First-principles data

Task: estimate the rVV10 result for tetragonal Bi3 O2 S3 in I4/mmm (uniaxial [100] strain of -1.5%) (remark: without LO-TO splitting).
Answer: highest optical phonon frequency at Γ 491 cm^-1

Q: What does LDA give for tetragonal Ag2 Ca1 Zn2 in I4/mmm?
A: The cell volume per atom is 18.7 Å^3/atom.

Task: estimate the LDA result for hexagonal Ti2 Zn1 in P-62m.
Answer: enthalpy of formation -0.03 eV/atom

Task: estimate the HSE06 result for monoclinic C3 N6 Y2 in C2/m (ε_biax = -4.5% in the (001) plane, all other strains zero).
Answer: minimum optical phonon frequency ω_min at the Γ point (imaginary modes negative) 118.5 cm^-1

Task: estimate the optB88-vdW result for orthorhombic Co2 Mo1 Ta3 in Fmm2.
Answer: DOS within ~0.2 eV of EF 0.893 states/eV per atom

Task: estimate the PBEsol result for orthorhombic Ag1 Ca1 La1 Pd1 in Amm2.
Answer: minimum optical phonon frequency ω_min at the Γ point (imaginary modes negative) 79.75 cm^-1, electron-phonon coupling strength λ 0.324 and electronic mean free path ℓ at 300 K 6.288 nm

Q: What does SevenNet-0 (machine-learned potential) give for HfZr2Rh6Ga3 in Immm (at 7.5 GPa)?
A: The minimum optical phonon frequency ω_min at the Γ point (imaginary modes negative) is 63.34 cm^-1.

Q: What does r²SCAN+rVV10 give for 2H-MoTe2 in P63/mmc (remark: without LO-TO splitting)?
A: The highest optical phonon frequency at Γ is 293 cm^-1.
In the lab, it shows a highest zone-centre phonon of 290 cm⁻¹ (micro-Raman).

Q: What does evGW@r²SCAN give for ScCd3AlO6 in R3m?
A: The calculated band gap is 2.44 eV.

Task: estimate the ωB97X result for trigonal La2 S1 Se3 Tl2 in P3m1 (constrained to the Y2Tl2SSe3 lattice).
Answer: calculated band gap 6.00 eV

Q: What does optB86b-vdW give for rhombohedral Ge1 Sb1 Sc1 Te4 in R3m (remark: doubtful: it includes the strain energy of another functional's geometry)?
A: The enthalpy of formation is -0.50 eV/atom.

Q: What does HSE06 give for ZnIn2SiO6 in R3?
A: The calculated band gap is 3.65 eV.